Computed values

- Ba3In2O6 [I4/mmm], -2.4% biaxial strain in the (001) plane: SCAN volume 16.8 Å³/atom; vs experiment: unstrained Ba3In2O6 (I4/mmm): volume 17.29 Å³/atom (diffraction)
- MnO [R$\bar{3}$m, #166]: MACE-MPA-0 (machine-learned potential) (remark: doubtful) volume 11.7 Å³/atom; vs experiment: MnO (Fm-3m): volume 10.97 Å³/atom (diffraction)
- OsMoTa$_{2}$ [Fm$\bar{3}$m, #225], +3% equibiaxial strain in (111): r²SCAN volume 16.8 Å³/atom
- Ag$_{3}$Ca$_{4}$Ge [R$\bar{3}$m, #166]: PBEsol volume 23.7 Å³/atom
- TaLaO$_{4}$ [I4$_{1}$/a, #88]: PBEsol volume 13.8 Å³/atom; vs experiment: TaLaO4 (Cmc21): volume 13.63 Å³/atom (diffraction)
- SrCu2SiS4 [P-42c]: PET-OMat-S (machine-learned potential) volume 21.5 Å³/atom
- CaSrN$_{4}$ [C2, #5]: PET-MAD-S 1.6 (machine-learned potential) volume 14.2 Å³/atom
- Ag$_{3}$RhSr$_{4}$ [R$\bar{3}$m, #166]: HSE06 volume 28.9 Å³/atom
- Ni$_{2}$PtSi$_{4}$ [R$\bar{3}$m, #166]: r²SCAN volume 13.6 Å³/atom
- LiNCO [Cmcm, #63]: HSE06+D3 volume 10.5 Å³/atom
- AuSr$_{2}$LiO$_{4}$ [P4/mmm, #123]: SevenNet-0 (machine-learned potential) volume 14.4 Å³/atom
- Pt$_{7}$Cr [Fm$\bar{3}$m, #225]: PBEsol volume 14.8 Å³/atom